HSE06@PBE run on Cs₄SnPb₃Br₁₂ in Im-3m finished: calculated band gap = 1.78 eV
PBEsol run on FePtPdNi in Pmmm finished: longest distance from Pt to its first shell of neighbours = 2.689 Å
PBEsol run on YAlN₂ in P3m1 finished: volume = 14.0 Å³ per atom
PET-OMAD-S (machine-learned potential) run on AlN (remark: without LO-TO splitting) finished: highest zone-center phonon = 712 cm⁻¹; vs measured: AlN (F-43m): highest zone-centre phonon 646 cm⁻¹ (film, infrared spectroscopic ellipsometry)
PBE run on Ru4Ir3 in P3m1 finished: density of states within about 0.4 eV of the Fermi level = 0.878 states/eV per atom
PBE run on wurtzite ZnS, -1.2% uniaxial deformation along [11-20] finished: calculated band gap = 2.25 eV; vs measured: unstrained ZnS (2H, P63mc): band gap 3.91 eV (2 K, gap at Gamma)
MACE-MPA-0 (machine-learned potential) run on Li6CdZn in R-3m, -1.2% biaxial strain in the (0001) plane finished: energy relative to the unstrained cell = 0.797 meV/atom, mean in-plane stress, positive in tension = -0.612 GPa
revPBE+D3(BJ) run on Bi7AsSe4 in P3m1 finished: density of states within about 0.4 eV of the Fermi level = 0.388 states/eV per atom
PBE+D3(BJ) run on CuTa₂P₃F₃ in Cm finished: volume = 16.3 Å³ per atom
r2SCAN run on LaB₆ in Pm-3m finished: lattice constant a = 4.153 Å, density = 4.725 g/cm³, mean distance to the nearest neighbour = 1.860 Å; vs measured: a = 4.153 Å (cubic, CsCl type), density 4.76 g/cm³ (cubic, 298 K)
rev-vdW-DF2 run on ScBN₂ in P-6m2, in the AlBN₂ lattice finished: density of states within about 0.2 eV of the Fermi level = 0.437 states/eV per atom, mean Fermi velocity = 2.496 10⁵ m/s
GW (G0W0 from PBEsol) run on Bi₂Te₂Se in R3m finished: calculated smallest direct gap = 0.606 eV; vs measured: Bi2Te2Se (R-3m): band gap 0.29 eV (maximum of Bi2Te3-Bi2Se3 alloy series, near this composition)
PBE run on RhCuAl₂ in C2/m (remark: doubtful: it includes the strain energy of another functional's geometry) finished: formation energy = -0.45 eV per atom
PET-MAD-S 1.6 (machine-learned potential) run on GaVO4 in Pmc21, -2% biaxial strain in the (001) plane finished: energy relative to the unstrained cell = 7.289 meV/atom, mean in-plane stress, positive in tension = -5.403 GPa
PBEsol run on VRuN₂ in P-6, in the TaRuN₂ lattice finished: mean distance to the nearest neighbour = 2.014 Å, mean distance from the V site to its 6 nearest neighbours = 2.134 Å
GW (G0W0 from PBEsol) run on anatase-type SnO₂ finished: calculated band gap = 3.15 eV; vs measured: SnO2 (rutile, P42/mnm): band gap 3.7 eV (0 K)